Computed values

Task: estimate the r2SCAN meta-GGA result for MgV2B6 (P6/mmm).
Answer: average volume per atom 8.2 Å^3/atom

Task: estimate the HSE06 hybrid DFT result for NiGeO3 (R32).
Answer: highest spin magnetic moment among all atomic sites 1.730 Bohr magnetons

Q: What does HSE12s give for cubic perovskite SrSnO3?
A: The calculated VBM–CBM gap is 3.50 eV.
In experiments on SrSnO3 (Pnma), the band gap is 4.1 eV.

Task: estimate the HSE03+SOC result for SrCaPd2Al4Si2 (C2).
Answer: DOS near EF (about ±0.2 eV) 0.242 states/eV per atom

Task: estimate the optB86b-vdW+U result for UO2Br (Cmcm).
Answer: net magnetization 0.25 μB/atom

Task: estimate the r2SCAN meta-GGA result for K2In2IBr5 (P1).
Answer: elastic Debye temperature θD 115.5 K

Task: estimate the GGA-PBEsol result for IrCu3 (C2/m) (+1% (001) biaxial strain).
Answer: DOS near EF (about ±0.2 eV) 0.676 states/eV per atom, avg. Fermi velocity vF 3.755 10⁵ m/s, total energy per atom referenced to zero strain 1.483 meV/atom and half-trace of the in-plane stress tensor (compression negative) 1.992 GPa

Task: estimate the r2SCAN meta-GGA result for HfSc2Pt2Ag3 (Amm2) (at 20 GPa).
Answer: average volume per atom 16.6 Å^3/atom

Task: estimate the EAM (force field) result for Pd2AgCu3 (Fddd).
Answer: elastic Debye temperature θD 254.2 K

Task: estimate the optB86b-vdW result for Ti2Ag (Cmcm) (remark: doubtful: it includes the strain energy of another functional's geometry).
Answer: energy relative to the I4/mmm ordering 144.1 meV/atom

Q: What does MACE-MPA-0 (machine-learned potential) give for CaPdSn (P21/c)?
A: The bulk elastic modulus is 49 GPa.

Q: What does r2SCAN+D3(BJ) give for C18H10Cl2O2S2 (P-1)?
A: The average volume per atom is 11.0 Å^3/atom.
Measurements on C18H10Cl2O2S2 (P-1) find a volume of 11.20 Å³/atom (130 K, diffraction).

Task: estimate the HSE06 hybrid DFT result for Ta2V2CrRh (Pm).
Answer: DOS near EF (about ±0.4 eV) 0.449 states/eV per atom

Task: estimate the HSE06 hybrid DFT result for ε-Ni3N.
Answer: average volume per atom 9.6 Å^3/atom

Q: What does r2SCAN meta-GGA give for In3Ga4P3Sb4 (R3m) (at 6 GPa)?
A: The a-axis length is 4.130 angstrom, the cell parameter along the c axis is 71.89 angstrom, the mass density is 5.645 g/cm3, the average nearest-neighbor distance is 2.489 angstrom, the minimum first-shell coordination distance d_min of Ga is 2.312 angstrom and the distance from gallium to the furthest atom in its first coordination sphere is 2.588 angstrom.

Task: estimate the r2SCAN-L result for alpha-TiAu (-0.8% axial strain in the [001] direction).
Answer: DOS near EF (about ±0.2 eV) 0.526 states/eV per atom, avg. Fermi velocity vF 3.959 10⁵ m/s, total energy per atom referenced to zero strain 0.358 meV/atom and uniaxial stress (tension positive) -0.757 GPa

Task: estimate the GGA-PBEsol result for wurtzite GaP (P63mc) (strained +1.12% in shear between [1-100] and [11-20]) (remark: doubtful).
Answer: conduction-band effective mass 0.18 m0
Experiment gives unstrained GaP (F-43m) an electron mass of 0.34 m_e (300 K, optical).

Q: What does GGA-PBEsol give for Y5TiZn6 (Immm)?
A: The average volume per atom is 20.5 Å^3/atom.

Q: What does r2SCAN meta-GGA give for FePSe (P21/c) (-0.75% axial strain in the [001] direction) (remark: doubtful: the gap is so narrow that the bands may be inverted)?
A: The conduction-band effective mass is 1.71 m0.

Task: estimate the PET-OMat-S (machine-learned potential) result for Ba2IrPdIn4 (Amm2).
Answer: bulk elastic modulus 43 GPa

Task: estimate the MVS result for Rb2CrCl2Br2 (I4/mmm) (ferromagnetic (110) sheets with alternating magnetization).
Answer: net magnetization 0.00 μB/atom

Task: estimate the HSE06 hybrid DFT result for ScCoGeC (Pmc21).
Answer: calculated VBM–CBM gap 0.00 eV

Task: estimate the HSE06+D3 result for GeCl3F3Si (C2/m).
Answer: calculated VBM–CBM gap 6.41 eV

Task: estimate the GGA-PBEsol result for Nb2NiBi (P21/m).
Answer: formation energy per atom 0.09 eV/atom